trigonal Ge2 La1 Ni2 Zr1 [P-3m1, no. 164]; RPA@r²SCAN; formation enthalpy -0.78 eV atom⁻¹
monoclinic As1 Ga1 Na1 [C2/m, no. 12]; GGA-PBEsol; mean atomic volume 21.7 Å3/atom
rhombohedral C2 Mg1 N4 Sn1 [R-3m, no. 166]; WC; formation enthalpy -0.24 eV atom⁻¹
orthorhombic Ag1 Al1 In1 Sc1 [Pmmm, no. 47]; SCAN+rVV10; DOS within ~0.2 eV of E_F 0.482 states/eV per atom; mean magnitude of the group velocity on the Fermi surface 6.726 10⁵ m/s
rhombohedral ordered Sn0.8Ge0.2S0.8Se0.2 [R3m, no. 160]; PET-OMat-S (machine-learned potential); formation enthalpy -0.38 eV atom⁻¹
hexagonal Hg3 Ir2 Sc3 [P-62m, no. 189], constrained to the Sc3Ir2Ag3 lattice; r2SCAN meta-GGA; single-crystal elastic constant C33 173.2 GPa; single-crystal elastic constant C44 55.68 GPa; Poisson's ratio (Voigt–Reuss–Hill average) 0.343; longitudinal sound velocity v_l (polycrystalline) 4.091 km s⁻¹; polycrystalline shear wave velocity 2.002 km s⁻¹; elastic Debye temperature θ_D 253.8 K
tetragonal O1 S2 Sc1 Y1 [P4/nmm, no. 129]; r2SCAN meta-GGA; formation enthalpy -2.79 eV atom⁻¹
orthorhombic Al1 Cu1 Pt2 [Cmmm, no. 65]; GGA-PBEsol; mean atomic volume 13.7 Å3/atom
tetragonal Cl1 Mn1 Mo1 S4 [P4/nmm, no. 129]; rVV10; softest optical mode frequency at q = 0 (negative if unstable) -79.12 cm⁻¹
Co2Ag2CuNi [C2/m]; PBEsol+DMFT; maximum long-time d-shell magnetic moment in the paramagnetic phase 1.353 μB; largest instantaneous d-shell magnetic moment 1.761 μB; m*/m_band 3.622
rhombohedral O6 Sc1 Y3 [R3, no. 146], -1.6% strain applied along the [0001] axis; revM11; theoretical VBM–CBM gap 11.48 eV
Ti2Se3Te [P3m1]; r²SCAN+rVV10; crystallographic density D_x 5.323 g cm⁻³; ⟨d_NN⟩ 2.607 Å; lattice parameter a 3.550 Å; cell parameter along the c axis 13.16 Å; mean Ti-site bond distance (CN = 6) 2.629 Å
trigonal Al2 Ga1 Sb3 [P3m1, no. 156], P3m1 configuration, 33% heteroatomic pairs; r²SCAN+D4; formation enthalpy -0.21 eV atom⁻¹
trigonal Co5 Ni4 Rh1 [P3m1, no. 156]; GGA-PBEsol; theoretical VBM–CBM gap 0.00 eV
orthorhombic Al2 Co5 In1 [Cmmm, no. 65]; PET-OMat-S (machine-learned potential); G_Hill 64.98 GPa; Hill-averaged Young's modulus 171.4 GPa; Poisson's ratio (Voigt–Reuss–Hill average) 0.319; longitudinal sound velocity v_l (polycrystalline) 5.636 km s⁻¹; polycrystalline shear wave velocity 2.904 km s⁻¹; elastic Debye temperature θ_D 417.3 K
HgAs2 [Pna21]; GGA-PBEsol; bulk elastic modulus 49 GPa
tetragonal Hf1 Lu2 N2 S2 [I4/mmm, no. 139]; r2SCAN meta-GGA; conduction-band effective mass 0.26 m₀
monoclinic Cd1 Mg4 S6 Zn1 [P2/m, no. 10], under an applied pressure of 4 GPa; optB86b-vdW; theoretical minimum direct band gap 1.756 eV
orthorhombic B3 In4 P7 [Imm2, no. 44], under an applied pressure of 3 GPa; r2SCAN meta-GGA; theoretical VBM–CBM gap 0.60 eV
tetragonal Ag1 F1 Ra1 S1 [P4/nmm, no. 129]; HSE06 hybrid DFT; lattice parameter a 4.340 Å; cell parameter along the c axis 9.549 Å; crystallographic density D_x 7.109 g cm⁻³; ⟨d_NN⟩ 2.703 Å; min. F–1NN distance 2.714 Å; maximum distance from F to its first-shell neighbors 3.069 Å
HfGe2 [Cmcm], -3% uniaxial strain along [100]; GGA-PBEsol; mean atomic volume 17.3 Å3/atom; vs expt.: unstrained HfGe2 (Cmcm): volume 18.03 Å³/atom (diffraction)
cubic cesium hexafluorocobaltate(IV) (Cs2CoF6) [Fm-3m, no. 225]; DFT-LDA; largest on-site spin moment 3.089 μB
palmierite-type Ba3Nb2O8; HSE06+BSE; electron–hole binding energy of the lowest direct excitonic state 1.136 eV; energy of the lowest optically active exciton 5.216 eV; refractive index at 589 nm including excitonic effects 1.984
AlB2-type CrB2 [P6/mmm]; r2SCAN meta-GGA (remark: doubtful; without LO-TO splitting); maximum zone-center phonon frequency (no LO-TO splitting) 888 cm⁻¹
rhombohedral S2 Se1 Y4 [R-3m, no. 166]; vdW-DF3-opt1; formation enthalpy -1.84 eV atom⁻¹
rhombohedral K1 La1 Se1 Te1 [R3m, no. 160], constrained to the LaTlSeTe lattice; r2SCAN meta-GGA; single-crystal elastic constant C33 44.91 GPa; single-crystal elastic constant C44 19.91 GPa; Poisson's ratio (Voigt–Reuss–Hill average) 0.251; longitudinal sound velocity v_l (polycrystalline) 3.559 km s⁻¹; polycrystalline shear wave velocity 2.052 km s⁻¹; elastic Debye temperature θ_D 206.8 K
tetragonal Ni1 Ru1 Sb2 Ti2 [I-42d, no. 122]; HSE06 hybrid DFT; mean atomic volume 17.8 Å3/atom
orthorhombic lead titanium oxide (PbTiO3) [Amm2, no. 38]; r2SCAN meta-GGA; mean atomic volume 12.6 Å3/atom; vs expt.: PbTiO3 (P4mm): volume 12.63 Å³/atom (diffraction)
Be2BO3H [R-3c]; mTASK; m_h* (harmonic average over directions) 1.696 m₀
monoclinic C4 N4 O4 Si1 [P2_1/c, no. 14]; HSE06+D3(BJ); theoretical minimum direct band gap 7.376 eV
In3Ga3PSb5 [Pmm2], -2.4% biaxial strain in the (001) plane; HSE06 hybrid DFT; DOS within ~0.4 eV of E_F 0.290 states/eV per atom
Sc2SiSe [R-3m]; SevenNet-0 (machine-learned potential); mean atomic volume 20.8 Å3/atom